DFT results

With WC, we obtain for cubic AlIn$_{3}$Sb$_{4}$ (space group P-43m, no. 215) (remark: without LO-TO splitting) a highest Γ-point phonon frequency of 294 cm-1.
Calculations on cubic LiRhIn$_{2}$ (space group Fm-3m, no. 225) with LDA yield an elastic stiffness coefficient c$_{44}$ of 76.33 GPa, a Poisson's ratio from the Hill-averaged bulk and shear moduli of 0.330, a longitudinal acoustic velocity (polycrystalline average) of 4.445 km s⁻¹, a transverse wave speed c$_{T}$ in a polycrystalline solid of 2.240 km s⁻¹ and a Debye temperature from elastic constants of 295.1 K.
Calculations on tetragonal iron monoxide (FeO) (space group P4$_{2}$/mmc, no. 131) with PBE (remark: not the ground state) yield an average volume per atom of 10 Å^3/atom. In experiments on FeO (R-3m), the volume is 10.07 Å³/atom (8 K, diffraction).
With r2SCAN, we obtain for tetragonal ScYN$_{2}$ (space group P4/mmm, no. 123) a hole eff. mass (directional harmonic avg.) of 0.364 m_e, a shear modulus (VRH average) of 142.4 GPa, a Hill-averaged Young's modulus of 340.2 GPa, an elastic stiffness coefficient c$_{11}$ of 376.4 GPa and an elastic stiffness coefficient c$_{12}$ of 83.71 GPa.
With PBEsol, we obtain for monoclinic Hg$_{2}$ZnTe$_{3}$ (space group C2, no. 5) an average electron effective mass of 0.23 m_e.
Calculations on monoclinic Cd$_{2}$WMoO$_{8}$ (space group P2, no. 3) (uniaxially strained by -2.4% along [001]) with PBEsol yield a lattice parameter along the a axis of 5.072 Å, a lattice constant b of 5.937 Å, a lattice parameter c of 4.922 Å, a theoretical density of 7.088 g/cm3, a mean nearest-neighbour distance of 1.893 Å and a minimum first-shell distance around Mo of 1.773 Å.
With r2SCAN, we obtain for Ti5Cr2N7 (space group C2/m) (C2/m order with 38% unlike pairs) (remark: doubtful: it includes the strain energy of another functional's geometry) a formation energy of -1.6 eV atom⁻¹.
Calculations on LiOH (space group P4/nmm) (-2.4% uniaxial strain along [110], other dimensions held) with r2SCAN+D3(BJ) yield a minimum optical phonon frequency ω$_{min}$ at the Γ point (imaginary modes negative) of 282.6 cm-1, an average electronic part of the relative permittivity of 2.263 and a polarization-averaged long-wavelength refractive index of 1.504. In the lab, unstrained LiOH (P4/nmm) shows a refractive index of 1.464 (at 589 nm).
Calculations on cubic LiMgAs (space group F-43m, no. 216) (uniaxially strained by +1.5% along [001]) with GW (G0W0@PBE) yield a calculated E$_{g}$^dir of 2.452 eV.
With r2SCAN, we obtain for monoclinic SnGe$_{3}$Se$_{4}$ (space group C2/m, no. 12) ((001) plane strained biaxially by -0.5%) a lattice parameter along the a axis of 13.33 Å, a lattice constant b of 4.015 Å, a lattice parameter c of 7.107 Å, a theoretical density of 5.796 g/cm3, a mean nearest-neighbour distance of 2.749 Å and a minimum first-shell distance around Sn of 2.942 Å.
With PBE, we obtain for SiGe (space group P21/m) (+1% biaxial strain in the (001) plane) a calculated energy gap of 0.4 eV. When Si0.5Ge0.5 (alloy, amorphous) is measured, the optical gap is 1.43 eV (film, hydrogenated a-Si,Ge:H, about 50 at.% Ge, magnetron sputtered, Tauc plot).
Calculations on muriate of potash (KCl) with GW (G0W0@PBEsol) yield a calculated E$_{g}$^dir of 8.097 eV. In experiments on KCl (Fm-3m), the band gap is 8.4 eV (direct).
Calculations on tetragonal YScGaN$_{3}$ (space group I4mm, no. 107) with MACE-MPA-0 (machine-learned potential) (remark: without LO-TO splitting) yield a highest Γ-point phonon frequency of 574 cm-1.
Calculations on tetragonal CsAuCl3 perovskite (space group I4/mmm) (+2.4% uniaxial strain along [001], other dimensions held) with PBEsol yield a calculated E$_{g}$^dir of 0.644 eV.
Calculations on Mo3AlC2 (space group P63/mmc) (-2.4% biaxial strain in the (0001) plane) with PBEsol yield a calculated energy gap of 0.0 eV.
With PBE, we obtain for tetragonal Ag$_{9}$InSnSb (space group P4mm, no. 99) (uniaxially strained by +0.8% along [110]) a lattice parameter along the a axis of 4.248 Å, a lattice parameter c of 12.95 Å, a theoretical density of 9.426 g/cm3, a mean nearest-neighbour distance of 2.987 Å, a minimum first-shell distance around Ag of 2.987 Å and a longest center-to-vertex distance in the Ag coordination polyhedron of 3.071 Å.
Calculations on orthorhombic Co$_{3}$Al$_{2}$GeO$_{8}$ (space group Imm2, no. 44) with PBEsol yield a calculated energy gap of 0.0 eV.
Calculations on tetragonal ScInN$_{2}$ (space group P4/mmm, no. 123) with PBEsol (remark: doubtful) yield a hole eff. mass (directional harmonic avg.) of 0.524 m_e.
With HSE06, we obtain for tetragonal cuprous tetrachloroaluminate (CuAlCl$_{4}$) (space group P-42c, no. 112) (under +4.5% shear between [001] and [110]) a calculated energy gap of 4.5 eV. When unstrained CuAlCl4 (P-42c) is measured, the optical gap is 4.3 eV (powder, diffuse reflectance edge).
With rSCAN, we obtain for a two-dimensional crystal of AgBiPCl (biaxial strain ε$_{∥}$ = -1%) (remark: doubtful) an ionisation energy of 4.1 eV.
With SCAN, we obtain for orthorhombic palladium disulfide (PdS$_{2}$) (space group Pbca, no. 61) a DOS within ~0.4 eV of E$_{F}$ of 0.166 states/eV per atom.
With r2SCAN+rVV10, we obtain for Rh2O3(II)-type diindium trioxide a shear modulus (VRH average) of 75.91 GPa and a Hill-averaged Young's modulus of 200.8 GPa. Experimentally, In2O3 (phase not stated) has a Young's modulus of 160.03 GPa (film, 298 K, crystallised by plasma bombardment at -800 V bias, on glass, 30 nm indentation depth, nanoindentation).
With PBE+U, we obtain for triclinic KMnHf$_{2}$F$_{11}$ (space group P-1, no. 2) a largest atomic spin magnetic moment of 4.700 μB.
Calculations on a two-dimensional crystal of antimony monophosphide (SbP) (biaxial strain ε$_{∥}$ = +3%) with PBE yield a strain energy per atom of 12.47 meV/atom and an average in-plane stress (tensile positive) of 1.297 N/m.
With PBEsol, we obtain for tetragonal In$_{4}$Te$_{2}$SeS (space group I-4m2, no. 119) a lattice parameter along the a axis of 5.972 Å, a lattice parameter c of 11.82 Å, a theoretical density of 6.502 g/cm3, a mean nearest-neighbour distance of 2.843 Å, a minimum first-shell distance around Te of 2.988 Å and a longest center-to-vertex distance in the Te coordination polyhedron of 3.168 Å.
With Buckingham (force field), we obtain for titanium(IV) oxide-II ((001) plane strained biaxially by -1%) a strain energy per atom of 2.594 meV/atom and an average in-plane stress (tensile positive) of -4.223 GPa.
Calculations on tetragonal Ti$_{2}$RuCu (space group P4/mmm, no. 123) with r2SCAN (remark: doubtful: it includes the strain energy of another functional's geometry) yield a formation energy of -0.4 eV atom⁻¹.
Calculations on trigonal PbSi$_{2}$C$_{2}$Sn (space group P3m1, no. 156) with MACE-MPA-0 (machine-learned potential) yield a formation energy of 0.5 eV atom⁻¹.
With RPBE+D4, we obtain for Mg2ZnO3 (space group P-3m1) an average volume per atom of 10 Å^3/atom.
Calculations on tetragonal Cd$_{4}$MgSe$_{5}$ (space group I-4m2, no. 119) with r2SCAN yield a theoretical density of 5.090 g/cm3, a mean nearest-neighbour distance of 2.632 Å, a lattice parameter along the a axis of 4.318 Å, a lattice parameter c of 30.40 Å and a mean bond length between the Mg site and its 4 nearest neighbours of 2.577 Å.
With PET-OMat-S+D3(BJ) (machine-learned potential), we obtain for monoclinic In$_{3}$GaAlSb$_{5}$ (space group Cm, no. 8) ((100) plane strained biaxially by -3%) an average volume per atom of 31 Å^3/atom.
With PBE, we obtain for Hf6Mn16GeSi6 (space group R3m) a formation energy of -0.4 eV atom⁻¹.